Within r²SCAN, C7Sn [P3m1] is found to have a calculated band gap of 0.00 eV.

Within optB88-vdW, a two-dimensional (2D) nanosheet of GeSc2Te4 (remark: doubtful: so small a gap may close between the k-points) is found to have a calculated band gap of 0.03 eV.

La2Ni7As4 [Pmn21] was studied in GGA-PBE, where its largest local spin magnetic moment μ_spin equals 0.000 μB.

NbPI [P-6m2] (at 1 GPa) was studied in DFT-LDA, where its mean atomic volume equals 21.2 Å³ per atom.

Mg2ZnO3 [P63/mmc] was studied in rigid-ion Morse (force field), where its mean atomic volume equals 11.1 Å³ per atom.

When unstrained ScYO3 (perovskite, Pnma) is measured, the density is 4.931 g/cm³ (from unit-cell volume). Within r²SCAN, ScYO3 [R3c] (-2.25% uniaxial strain along [0001]) is found to have a unit-cell edge length a of 5.597 Å, a unit-cell parameter c of 14.09 Å, a ρ of 4.740 g/cm3, a nearest-neighbor distance averaged over all atoms of 2.103 Å, a shortest bond length from O to its first coordination sphere of 2.070 Å and a longest O bond length in the first coordination shell of 2.362 Å.

Within r²SCAN, Co2ZrSi2 [I4/mmm] (-3% biaxial strain in the (110) plane, other dimensions held) is found to have a density of states N(E) averaged over approximately EF ± 0.2 eV of 0.416 states/eV per atom, an energy difference ΔE with respect to the unstrained lattice of 40.31 meV atom⁻¹ and a mean in-plane stress σ∥ (positive = tensile) of -17.42 GPa.

When unstrained MgSiO3 (R-3) is measured, the volume is 8.75 Å³/atom (diffraction). akimotoite (MgSiO3) [R-3] (-1.5% biaxial strain in the (0001) plane) was studied in r²SCAN, where its mean atomic volume equals 8.6 Å³ per atom.